Computed values

hexagonal CdTe [P63mc] | r2SCAN | bulk modulus: 40 GPa; vs measured: CdTe (zincblende, F-43m): bulk modulus = 42.5 GPa (ultrasonic)
B3 MgTe | PET-OMat-S (machine-learned potential) | bulk modulus: 30 GPa
trigonal Ga2AlAs2Sb [P3m1] | PET-OMat-S (machine-learned potential) | bulk modulus: 55 GPa
NbN [Fm-3m] | RPBE | bulk modulus: 296 GPa; vs measured: bulk modulus = 319 GPa (on a polycrystal)